Calculated properties

Ca₃BiPAs₂ (P6̄m2) was studied in MACE-MPA-0 (machine-learned potential), where its elastic stiffness constant C44 equals 12.19 GPa, its ν_VRH equals 0.363, its polycrystalline longitudinal sound velocity equals 3.875 km s⁻¹, its polycrystalline shear wave velocity equals 1.797 km s⁻¹ and its Debye characteristic temperature from elastic data equals 182.7 K.
Within LAK, BaSrTi2O6 (Cm) (remark: doubtful) is found to have a directional harmonic mean hole mass ⟨1/mh*⟩⁻¹ of 1.196 mₑ.
Within revPBE, B2 AuCd (Pm3̄m) ((001) in-plane biaxial strain of +0.8%) is found to have a D(E) averaged from about 0.2 eV below to about 0.2 eV above EF of 0.251 states/eV per atom, an average electron speed at the Fermi level of 15.27 10⁵ m/s, an elastic strain energy of 0.841 meV/atom and a mean in-plane stress σ∥ (positive = tensile) of 0.642 GPa.
Tl₂Te₅ (thallium telluride) (I4/m) ((110) in-plane biaxial strain of -0.8%) was studied in PBEsol, where its V/N equals 32.9 Å³ per atom.
PbTa₄C₄Sn (P3m1) was studied in PBEsol, where its V/N equals 16.4 Å³ per atom.
Within PET-MAD-S 1.6 (machine-learned potential), TiTa₂NbC₄ (titanium tantalum niobium carbide) (R3m) ((0001) in-plane biaxial strain of -2%) is found to have a V/N of 10.7 Å³ per atom.
Within PBE, a freestanding sheet of HfSSe (under an in-plane biaxial strain of +0.75%) (remark: without LO-TO splitting) is found to have a maximum zone-center phonon frequency (no LO-TO splitting) of 298 cm-1.
Hf3ZrO8 (C2/c) was studied in LDA (remark: doubtful), where its directional harmonic mean hole mass ⟨1/mh*⟩⁻¹ equals 1.208 mₑ.
Within r2SCAN+rVV10, HfGeSi (F222) is found to have an enthalpy of formation of -0.48 eV per atom.
Within PBEsol, ilmenite-type MnSnO₃ (at 6 GPa) is found to have a V/N of 11.5 Å³ per atom. When MnSnO3 (R-3) at ambient pressure is measured, the volume is 12.02 Å³/atom (diffraction).
Within PBEsol, zinc-blende HgSe (F4̄3m) ((001) biaxial strain, ε∥ = +1.5%, ε⊥ = 0) is found to have a computed VBM–CBM gap of 0.00 eV. Measurements on unstrained HgSe (F-43m) find a band gap of 0.0 eV (zero-gap material).
Within rSCAN, FeGe₂ (iron germanide) (Fmmm) (remark: doubtful: the run may have ended in a false, metastable or unconverged electronic or spin state) is found to have a D(E) averaged from about 0.4 eV below to about 0.4 eV above EF of 0.312 states/eV per atom and a maximum local spin moment of 1.847 Bohr magnetons. In the lab, FeGe2 (I4/mcm) shows an ordered moment of 1 μB (for Fe, 4.2 K, approximate).
Within MACE-MPA-0 (machine-learned potential), Bi₂FeAlO₆ (bismuth iron aluminum oxide) (C2/m) is found to have a compression modulus of 110 GPa.
TiVC2 (R-3m) was studied in PBE, where its enthalpy of formation equals -0.68 eV per atom.
Within PBEsol, BiNbO₄ (bismuth niobium oxide) (Cmmm) is found to have a polycrystalline shear wave velocity of 2.908 km s⁻¹ and a Debye characteristic temperature from elastic data of 403.0 K.
Ge₂SiC (Cm) was studied in GFN1-xTB (tight binding), where its D(E) averaged from about 0.2 eV below to about 0.2 eV above EF equals 0.061 states/eV per atom.